DFT results

SrIrRhO6 in P312
functional: MACE-MPA-0 (machine-learned potential)
Hill shear modulus: 30.34 GPa
VRH Young's modulus: 80.80 GPa
elastic constant C11: 160.3 GPa
elastic constant C12: 83.01 GPa
elastic constant C13: 51.38 GPa
elastic constant C33: 84.30 GPa

MnRu3Ga2 in P-3m1, #164
functional: DFT-r2SCAN
V/N: 13.4 Å³/atom

PdCuIn2 in Fm-3m, #225
functional: HSE12s
D(E) averaged from about 0.2 eV below to about 0.2 eV above EF: 0.174 states/eV per atom
average Fermi velocity: 15.77 10⁵ m/s

ZrMoN in P4/nmm, #129, at 16 GPa
functional: DFT-HSE06
V/N: 12.6 Å³/atom

Ta2V2CN in P3m1
functional: WC
V/N: 12.1 Å³/atom

ordered ZnGa0.5Al0.5 in C2/m, #12
functional: DFT-PBEsol
V/N: 15.4 Å³/atom

MgCd3S2Se2 in R3m, #160, at 4.5 GPa
functional: DFT-PBEsol
calculated bandgap energy: 0.92 eV

scandium sesquitelluride in P21/m, #11
functional: SCAN
remark: doubtful
average electron effective mass: 0.63 m_0

ZnIn3BiTe4 in P1, #1
functional: DFT-PBEsol
average electron effective mass: 0.05 m_0

WPt3Cu2 in P4/mmm, #123
functional: DFT-r2SCAN
V/N: 14.1 Å³/atom

Rb4SeTe in R-3m, -1.2% biaxial strain in the (11-20) plane
functional: DFT-PBEsol
energy difference ΔE with respect to the unstrained lattice: 0.943 meV per atom
average in-plane stress (σxx + σyy)/2 (tensile > 0): -0.278 GPa

HfNb2C2 in Immm, #71
functional: WC
D(E) averaged from about 0.2 eV below to about 0.2 eV above EF: 0.307 states/eV per atom

Ge11C in P3m1, #156
functional: DFT-HSE06
V/N: 21.1 Å³/atom

Mg2AgGaTe4 in I-42m, #121, +3% uniaxial strain along [001]
functional: DFT-HSE06
remark: without LO-TO splitting
highest optical phonon frequency at Γ: 261 cm-1

Zr2TaNb5O12 in P1, #1
functional: vdW-DF-C09
calculated direct band gap: 1.181 eV

NbW2 in Cmme, #67
functional: PET-OMat-S (machine-learned potential)
V/N: 16.8 Å³/atom

Ti2NP in P63/mmc, #194
functional: DFT-PBEsol
remark: without LO-TO splitting
highest optical phonon frequency at Γ: 566 cm-1

Ga3AlPSb3 in Cm, -1% biaxial strain in the (010) plane
functional: PET-OMat-S (machine-learned potential)
energy difference ΔE with respect to the unstrained lattice: 1.960 meV per atom
average in-plane stress (σxx + σyy)/2 (tensile > 0): -1.129 GPa

N2S3O2 in C2/c
functional: HSE12
calculated direct band gap: 2.488 eV

In4NAs3 in P3m1, at 3 GPa
functional: DFT-r2SCAN
remark: without LO-TO splitting
highest optical phonon frequency at Γ: 517 cm-1

CuAu-type copper indium disulfide
functional: DFT-PBEsol
θD from elastic constants: 284.6 K
expt.: CuInS2 (I-42d): Debye temperature = 273 K (T -> 0 K)

V5Ni in P2/m, #10, +0.5% biaxial strain in the (001) plane
functional: HISS
D(E) averaged from about 0.2 eV below to about 0.2 eV above EF: 0.752 states/eV per atom

HfTi2N in Cmmm
functional: BLYP
D(E) averaged from about 0.2 eV below to about 0.2 eV above EF: 0.465 states/eV per atom
average Fermi velocity: 3.436 10⁵ m/s

tellurium(VI) oxide in R-3c, #167, -1.6% uniaxial strain along [0001]
functional: DD-PBE0
calculated bandgap energy: 3.32 eV
expt.: unstrained TeO3 (R-3c): optical gap = 3.1 eV (at an unstated temperature, by diffuse reflectance)

ZrMoSeTe3 in P3m1, #156
functional: r2SCAN+rVV10
ΔHf: -0.71 eV/atom

Ag3SbS2Te2 in C2, #5
functional: DFT (LDA)
remark: doubtful: the gap is so narrow that the bands may be crossed or inverted
calculated direct band gap: 0.089 eV

Ca2AuGa in Fm-3m
functional: PBEsol+D3
lowest zone-center optical phonon frequency (negative if imaginary): 73.33 cm-1

Ba2SrMgO in P4/mmm, #123
functional: LAK
ΔHf: -1.14 eV/atom

InAl3PSb3 in R3m, #160
functional: DFT-HSE06
calculated bandgap energy: 1.00 eV

Cs2Au2TiS4 in C222
functional: DFT-r2SCAN
harmonic average of the effective mass of holes over crystal directions: 0.661 m_0
highest Γ-point phonon frequency of the simulation cell: 401.0 cm-1

AlB2P2As in Imm2, #44
functional: DFT-PBEsol
remark: without LO-TO splitting
highest optical phonon frequency at Γ: 692 cm-1

carbon monoxide in Pnma, #62
functional: HSE06+D3
calculated direct band gap: 7.699 eV